First-principles data

1. rock-salt ZrN in Fm-3m, at 10 GPa: CHGNet 0.3.0 (machine-learned potential) atomic volume 11.7 Å³ per atom; vs experiment: ZrN (Fm-3m) at ambient pressure: volume 11.99 Å³/atom (diffraction)
2. orthorhombic SiGe7 in Pmm2, orthorhombic, +2% biaxial strain parallel to (100): r2SCAN meta-GGA atomic volume 23.2 Å³ per atom
3. orthorhombic FeCoPt2 in Cmmm, orthorhombic: EAM (force field) atomic volume 12.8 Å³ per atom
4. MgPbO3 in R3c, at 5 GPa: AM05 atomic volume 12.0 Å³ per atom
5. tetragonal YFeSi in P4/nmm, tetragonal: GGA-PBEsol atomic volume 17.1 Å³ per atom
6. GaB2N3 in Imm2, +1.6% biaxial strain in the (001) plane: GGA-PBEsol atomic volume 7.6 Å³ per atom
7. cubic barium stannate: vdW-DF-cx atomic volume 14.5 Å³ per atom; vs experiment: volume 13.87 Å³/atom (diffraction)
8. GaAl2 in I4/mmm, at 5 GPa: GGA-PBEsol atomic volume 15.5 Å³ per atom
9. hexagonal Mo2SSe3 in P-6m2, hexagonal: MACE-MPA-0+D3(BJ) (machine-learned potential) atomic volume 19.6 Å³ per atom
10. TiWO5 in Amm2, +1.5% biaxial strain in the (010) plane: MACE-MPA-0 (machine-learned potential) atomic volume 13.9 Å³ per atom
11. cubic Al3InN4 in P-43m, cubic: GGA-PBE atomic volume 11.8 Å³ per atom
12. tetragonal Li2TiWO6 in P4/m, tetragonal: GGA-PBEsol atomic volume 10.5 Å³ per atom
13. hexagonal aluminum antimonide in P63/mmc, hexagonal: GGA-PBE atomic volume 28.9 Å³ per atom; vs experiment: AlSb (F-43m): volume 28.86 Å³/atom (diffraction)
14. Mg3ZnO4 in Pm-3m: SevenNet-l3i5 (machine-learned potential) atomic volume 9.8 Å³ per atom
15. trigonal PtCoNiSi6 in P3m1, trigonal, at p = 4.5 GPa: r2SCAN meta-GGA atomic volume 13.4 Å³ per atom
16. HfNbN2 in P-6m2, at 10 GPa: GGA-PBE atomic volume 10.8 Å³ per atom
17. Pu2C3-type yttrium sesquicarbide: r2SCAN meta-GGA atomic volume 14.0 Å³ per atom
18. trigonal MnSnNP in P3m1, trigonal, -1% [1-100] uniaxial strain: MACE-MPA-0 (machine-learned potential) atomic volume 16.7 Å³ per atom
19. orthorhombic AuCuHg2Si2 in F222, orthorhombic: GGA-PBEsol atomic volume 17.6 Å³ per atom
20. NaCl-type yttrium phosphide: GGA-PBEsol atomic volume 22.0 Å³ per atom; vs experiment: volume 22.69 Å³/atom (diffraction)
21. orthorhombic lithium orthovanadate in Pmn21, orthorhombic: GGA-PBEsol atomic volume 10.5 Å³ per atom; vs experiment: volume 10.65 Å³/atom (diffraction)
22. orthorhombic NbMoRuCo in Pmmm, orthorhombic: GGA-PBEsol atomic volume 14.0 Å³ per atom
23. monoclinic Sn3Ge4Se7 in C2/m, monoclinic: r2SCAN meta-GGA atomic volume 24.4 Å³ per atom
24. cubic strontium pyrotantalate in Fd-3m, cubic: GGA-PBE atomic volume 14.1 Å³ per atom; vs experiment: Sr2Ta2O7 (Cmc21): volume 13.84 Å³/atom (diffraction)